Computed values

crystal  space group  case  functional  remark  result  experimental value
GaAl3O6  R3  -  PBEsol  -  enthalpy of formation -2.8 eV per atom  -
ZnMgO2  Cm  -3% biaxial strain in the (001) plane  PBEsol  -  atomic volume 12 Å^3/atom  -
SnNaSb  P63mc  -  PBE  -  Hill shear modulus 11.64 GPa; E_VRH 29.65 GPa; elastic stiffness constant C11 46.62 GPa; elastic stiffness constant C12 13.97 GPa; elastic stiffness constant C13 15.59 GPa; elastic stiffness constant C33 23.55 GPa  -
ThO2  Fm-3m  +1% biaxial strain in the (001) plane  PBEsol  without LO-TO splitting  maximum zone-center phonon frequency (no LO-TO splitting) 456 1/cm  unstrained ThO2 (Fm-3m): highest zone-centre phonon 465.7 cm⁻¹ (Raman)
LiK5Se3  P-62m  -  r2SCAN  -  atomic volume 35 Å^3/atom  -
CrNiO4  Cmcm  +1% uniaxial strain along [100], other dimensions held  r2SCAN  doubtful  theoretical electronic band gap 1.2 eV  -
polar orthorhombic ZrO2  -  +3% biaxial strain in the (100) plane  PBE  doubtful  conduction-band effective mass 1.78 m_e  -
Al4NP3  R3m  on the lattice of Ga4NP3  HSE03  -  theoretical smallest direct gap 0.962 eV  -
GaAgCaSb2  P3m1  +1% biaxial strain in the (10-10) plane  PBEsol  -  density of states within about 0.2 eV of the Fermi energy 0.285 states/eV per atom; elastic strain energy 0.652 meV per atom; average in-plane normal stress (+ tensile, − compressive) 0.495 GPa  -
FeCoSn2  P6/mmm  -  PBE  -  theoretical electronic band gap 0.0 eV  -
MgCa3LiB3N6  R-3m  +2.4% biaxial strain in the (0001) plane  r2SCAN  -  a 10.26 Å; lattice parameter c 5.710 Å; ρ_calc 2.564 g/cm³; mean NN distance 1.729 Å; shortest bond length from N to its first coordination sphere 1.333 Å; maximum distance from N to its first-shell neighbors 1.333 Å  -
AlZnW2  P4/mmm  -  SevenNet-l3i5 (machine-learned potential)  -  Hill shear modulus 42.73 GPa; E_VRH 119.9 GPa; elastic stiffness constant C11 325.2 GPa; elastic stiffness constant C12 165.3 GPa; elastic stiffness constant C13 166.1 GPa; elastic stiffness constant C33 231.8 GPa  -